| compound | symmetry | case | functional | remark | ionization energy [eV] | measured |
|---|---|---|---|---|---|---|
| tetragonal Zn3STe2 | I-4m2, No. 119 | (100)-oriented surface, 6.3 Å film | hybrid DFT (HSE06) | - | 5.76 | - |
| wurtzite SiC | - | (10-10)-oriented surface, 10.6 Å film, hydrogen-capped | DFT (PBE) | - | 4.97 | - |
| Ge2SSe | P21/m | sheet, 2 layers | rev-vdW-DF2 | - | 4.87 | Ge2SSe (alloy, Pnma): ionisation energy 5.6 eV (XPS) |
| PbF2 | Fm-3m | (111) surface, 13.6 Å film | optB88-vdW | - | 6.84 | - |
| HfZrS4 | P21/c | (010) surface, 12.5 Å film | DFT (PBE) | - | 6.44 | - |
| SnGeSTe | Cm | (010) surface, 8.4 Å film | BLYP | - | 4.52 | - |
| GeSiO4 | P21 | (001) surface, 7.0 Å film | DFT (PBEsol) | - | 8.07 | - |
| monoclinic Ga3AlAs3Sb | Cm, No. 8 | (010)-oriented surface, 4.1 Å film | rSCAN | - | 5.49 | - |
| stishovite (SiO2) | - | (001)-oriented surface, 6.7 Å film | DFT (PBEsol) | - | 6.93 | SiO2 (amorphous): ionisation energy 9.4 eV |
| monoclinic Mo4Se5S3 | Cm, No. 8 | atomically thin sheet, 1 layer | r2SCAN+D3(BJ) | doubtful | 5.64 | - |
| ilmenite-type NiTiO3 | - | (10-11)-oriented surface, 8.4 Å film | HSE03 | - | 6.99 | - |
| γ-GaSe | R3m, No. 160 | atomically thin sheet, 1 layer | HSE06@PBE | - | 6.28 | GaSe (P-6m2): ionisation energy 5.4 eV (ultraviolet photoemission in ultrahigh vacuum) |
| BiSb3Se2Te4 | - | atomically thin sheet | TPSS | - | 5.13 | - |
| GaP | - | (110)-oriented surface, 11.6 Å film | rSCAN | - | 5.66 | ionisation energy 5.98 eV (single crystal, (110) face, 1x1 surface) |
| GaBP2 | P3m1 | (11-20) surface, 5.2 Å film | DFT (LDA) | - | 5.44 | - |
| scheelite-type CaZnF4 | - | (001)-oriented surface, 11.0 Å film | DFT (LDA) | - | 8.63 | - |